## Mg₆Pt₂Ag [P3̄m1]
MACE-MPA-0 (machine-learned potential) results
volume: 18 Å³/atom

## Ti₂Ni₂SiGe [P2₁/m]
DFT (PBEsol) results
volume: 13 Å³/atom

## Nb₃WAl₂B₂ [P3m1]
PBEsol+DMFT results
largest lasting moment of a d shell in the paramagnet: 0.073 μB
largest instantaneous moment of a d shell: 1.710 μB
mass enhancement of the quasiparticles: 1.052

## W₂MoS₄Te₂ [Cm], +2% axial strain along [010] at fixed cross-section
HSE06+D3(BJ) results
theoretical smallest direct gap: 1.825 eV

## La₂PdZnO₆ [R3̄]
MACE-MPA-0 (machine-learned potential) results
formation energy: -2.3 eV/atom

## Sn₃Ge [I4̄2d]
GAM results
volume: 27 Å³/atom

## Pb₂Cd₂SnSe₅ [P1̄]
r2SCAN meta-GGA results
longest distance from Sn to its first shell of neighbours: 3.113 Å

## WNi₃ [P4/mmm]
r2SCAN meta-GGA results
lattice constant a: 2.626 Å
lattice constant c: 6.876 Å
density: 12.61 g/cm³
mean distance to the nearest neighbour: 2.494 Å

## NaSbO3 [Cmcm]
LAK results
electron effective mass: 0.42 m_e

## PbGe₃O₈ [C2/m]
SCAN results
electron effective mass: 0.18 m_e

## Rb₂Al₂As₂O [C2/m]
HSE06 hybrid DFT results
density: 3.796 g/cm³
mean distance to the nearest neighbour: 2.396 Å
lattice constant a: 11.72 Å
lattice constant b: 4.045 Å
lattice constant c: 8.298 Å
β of the conventional cell: 119.6 °

## Ca₂Mg₂SiGe [Pmc2₁]
HSE06 hybrid DFT results
lattice constant a: 4.436 Å
lattice constant b: 8.324 Å
lattice constant c: 7.492 Å
density: 2.755 g/cm³
mean distance to the nearest neighbour: 2.864 Å

## Lu₃PdNi₂ [P4/mmm], +2% biaxial strain parallel to (100)
r2SCAN meta-GGA results
volume: 19 Å³/atom

## S [P41212], at 4 GPa
DFT-LDA results
volume: 18 Å³/atom
experiment: S (Fddd) at ambient pressure: volume = 25.32 Å³/atom (diffraction)

## YSc₂Al₂N₅ [C2/m], -1% biaxial strain parallel to (001)
DFT (PBEsol) results
theoretical smallest direct gap: 1.083 eV

## CB₄Cl₆O [R3m]
HSE06+D3 results
lattice constant a: 11.22 Å
lattice constant c: 7.609 Å
density: 1.705 g/cm³
mean distance to the nearest neighbour: 1.613 Å
shortest distance from C to its first shell of neighbours: 1.132 Å
longest distance from C to its first shell of neighbours: 1.132 Å
experiment: a = 11.15, c = 7.586 Å (292 K, diffraction)

## FeMn₃Pt₃ [P1]
PBEsol+DMFT results
largest lasting moment of a d shell in the paramagnet: 3.615 μB
largest instantaneous moment of a d shell: 3.767 μB

## Ag₃InGa₂Se₆ [C2/m], +4.5% axial strain along [100] at fixed cross-section
r2SCAN meta-GGA results
density of states within about 0.4 eV of the Fermi level: 0.243 states/eV per atom
energy relative to the unstrained cell: 11.46 meV/atom
uniaxial stress, positive in tension: 3.357 GPa

## MgAu₂SiS₂Se₂ [C2]
DFT-LDA results
volume: 21 Å³/atom

## Ag₂SbOF₅ [Imm2]
r2SCAN meta-GGA results
remark: doubtful
hole mass (harmonic mean over directions): 8.690 m_e

## Cs₃Tl₂GaO₆ [C2/m], +0.75% biaxial strain parallel to (010)
HSE06 hybrid DFT results
lattice constant a: 5.962 Å
lattice constant b: 10.20 Å
lattice constant c: 6.996 Å
density: 7.921 g/cm³
mean distance to the nearest neighbour: 2.352 Å
shortest distance from Cs to its first shell of neighbours: 2.954 Å

## RhPt5Al4 [P4/mmm]
r2SCAN meta-GGA results
formation energy: -0.8 eV/atom

## Sr3Sc2O7 [I4/mmm], +0.75% biaxial strain in the (001) plane
r2SCAN meta-GGA results
lattice constant a: 4.131 Å
lattice constant c: 20.72 Å
density: 4.365 g/cm³
mean distance to the nearest neighbour: 2.198 Å
shortest distance from O to its first shell of neighbours: 2.064 Å
longest distance from O to its first shell of neighbours: 2.089 Å

## GaAl₃BAs₅ [R3m], R3m ordering, 21% unlike pairs
HSE06 hybrid DFT results
density: 4.231 g/cm³
mean distance to the nearest neighbour: 2.338 Å
lattice constant a: 3.893 Å
lattice constant c: 96.20 Å